First-principles data

Formula; Space group; Functional; Remark; Magnetization M [μB/atom]; observed
CeB₆ (cerium hexaboride); Pm-3m, No. 221; vdW-DF-cx; -; 0.11; -
monoclinic copper(II) fluoride; P2₁/c, No. 14; rev-vdW-DF2; in its own antiferromagnetic order; 0.00; -
MoOCl₂ (molybdenum oxydichloride); C2/m, No. 12; HSE06+D3; in its own antiferromagnetic order; 0.00; -
L21 Co₂TiAl; -; rVV10; -; 0.25; saturation moment per atom 0.185 μB